Calculated properties

| formula | symmetry | system | method | volume [Å3/atom] | expt. |
|---|---|---|---|---|---|
| hexagonal Ti₃SnV₂S₄ | P6̄m2 | no spin | PBE | 15.3 | - |
| monoclinic K(ClO₃)(O₂) | Cm | - | r2SCAN | 17.2 | - |
| brownmillerite Ca₂CoFeO₅ | Pnma | - | r2SCAN+U | 12.3 | Ca2CoFeO5 (Pbcm): volume 12.24 Å³/atom (293 K, diffraction) |
| tetragonal CoAlSe₂ | I4̄2d | - | r2SCAN | 21.7 | - |
| cubic Zr₃Pt | Pm3̄n | - | r2SCAN | 20.1 | - |
| monoclinic MgCr₂O₇ | C2 | - | r2SCAN | 13.8 | - |
| Rb4Au9 | R-3m | - | r2SCAN | 26.2 | - |
| FeAlMoO6 | Immm | - | PBE | 28.3 | - |
| triclinic Al₂SnSiSe₆ | P1 | - | r2SCAN+rVV10 | 26.8 | - |
| Li2Fe2OSe3 | Pc | - | r2SCAN | 19.5 | - |
| monoclinic NaAlH₄ | C2/m | - | PBE | 20.7 | NaAlH4 (I41/a): volume 11.92 Å³/atom (diffraction) |
| monoclinic Co₃OF₅ | P2₁/m | - | r2SCAN | 10.9 | - |
| tetragonal Ca₂Co₄GaSi₃ | P4mm | - | r2SCAN | 15.2 | - |
| rhombohedral Cu₃TeS₃Cl | R3m | - | r2SCAN | 20.0 | volume 20.34 Å³/atom (293 K, diffraction) |
| orthorhombic MgMoTeO₆ | P2₁2₁2 | - | PBE | 14.3 | volume 13.12 Å³/atom (296 K, diffraction) |
| BaFeCu5Sb2 | P4/mmm | - | r2SCAN+rVV10 | 19.1 | - |
| C15 SrPt₂ | - | - | r2SCAN | 19.9 | - |
| monoclinic Fe₂O₃ | C2/m | - | r2SCAN+U | 11.0 | Fe2O3 (R-3c): volume 10.06 Å³/atom (diffraction) |
| monoclinic (H₃O)CoBr₃ | P2₁ | - | r2SCAN | 20.7 | - |
| monoclinic MnIr₃Si₂ | P2₁/m | - | r2SCAN | 13.8 | - |
| cubic Na₂CdH₄ | Fd3̄m | - | r2SCAN | 13.3 | - |
| BaPdTeO5 | Imma | - | r2SCAN+rVV10 | 14.3 | - |
| trigonal Fe₃Br₅F | P31m | - | r2SCAN+U+rVV10 | 24.4 | - |
| half-Heusler LiMgP | - | - | HSE06 | 17.8 | - |
| cubic NaAcTe₂ | Fm3̄m | - | PBE | 32.4 | - |
| Ba2VSi2O7Br | P4bm | - | r2SCAN+U | 15.5 | - |
| tetragonal Ag₂ZnTe₂ | P4₂/nmc | - | r2SCAN | 26.7 | - |
| orthorhombic V₂P | Pnma | - | PBE | 12.7 | - |
| Nb3Si | I-4 | no spin | r2SCAN | 17.0 | Nb3Si (Pm-3m): volume 18.79 Å³/atom (diffraction) |
| RbTlTeBr6 | F-43m | - | r2SCAN+rVV10 | 33.2 | - |
| tetragonal V₅C₄ | I4/m | - | r2SCAN | 9.8 | - |
| hexagonal Hf₆NiTe₂ | P6̄2m | - | r2SCAN | 20.4 | - |